Calculated properties

| formula | space group | case | method | result | experimental value |
|---|---|---|---|---|---|
| AlMn2B2 MAB phase | - | - | TPSS | average DOS within approximately ±0.4 eV of the Fermi level 0.499 states/eV per atom; spin polarization ratio near the Fermi energy 32.59 %; largest on-site spin moment 0.460 μB | ordered moment = 0.71 μB (for Mn, at 1.6 K, by neutron diffraction) |
| NiAl | R-3m | Fe substituting for Ni, under +1.6% of biaxial strain in the (0001) plane ({111} on the underlying cubic axes), 1 in 16 | GGA-PBE | average DOS within approximately ±0.4 eV of the Fermi level 0.532 states/eV per atom; spin polarization ratio near the Fermi energy -8.05 %; total spin magnetic moment of the cell 1.879 μB; largest on-site spin moment 1.892 μB | - |
| monoclinic TiZrHf5N7 | Cm | neutral N monovacancy (site 5 of 7), 42-site supercell | r²SCAN | average DOS within approximately ±0.4 eV of the Fermi level 0.329 states/eV per atom | - |
| Hf3TaC2N2 | R-3m | Zr substituting for Hf (next to 6 N), 1 in 12 | GGA-PBEsol | average DOS within approximately ±0.4 eV of the Fermi level 0.280 states/eV per atom | - |
| TiNbC2 | R-3m | B substituting for C, 7.14% B | r²SCAN | average DOS within approximately ±0.4 eV of the Fermi level 0.293 states/eV per atom | - |
| tetragonal NiCoSi4 | P4/mmm | Cu on the Ni site, 1 in every 4 substituted | GGA-PBEsol | average DOS within approximately ±0.4 eV of the Fermi level 0.193 states/eV per atom | - |
| TaNiSi | F-43m | neutral Si-on-Ni antisite, 24-atom cell | GGA-PBE | average DOS within approximately ±0.4 eV of the Fermi level 0.545 states/eV per atom | - |
| Ni3PtGeSi3 | Pm | - | revTPSS | average DOS within approximately ±0.4 eV of the Fermi level 0.318 states/eV per atom | - |
| PtZrSe2Te2 | - | Bi on the Te site (next to 2 Pt and 1 Zr) in a sheet, Bi doping level: 25% | revPBE | average DOS within approximately ±0.4 eV of the Fermi level 0.287 states/eV per atom | - |
| YScFe4 | F-43m | neutral Sc vacancy, 24-atom cell | DFT-LDA | average DOS within approximately ±0.4 eV of the Fermi level 1.055 states/eV per atom; spin polarization ratio near the Fermi energy -19.99 %; total spin magnetic moment of the cell 23.55 μB; largest on-site spin moment 1.631 μB | - |
| NaTlIn2C2 | P-6m2 | Zn substituting for Tl, 1 in 4 | GGA-PBEsol | average DOS within approximately ±0.4 eV of the Fermi level 0.278 states/eV per atom | - |
| TiW3Al2C2 | P-3m1 | - | revTPSS | average DOS within approximately ±0.4 eV of the Fermi level 0.452 states/eV per atom | - |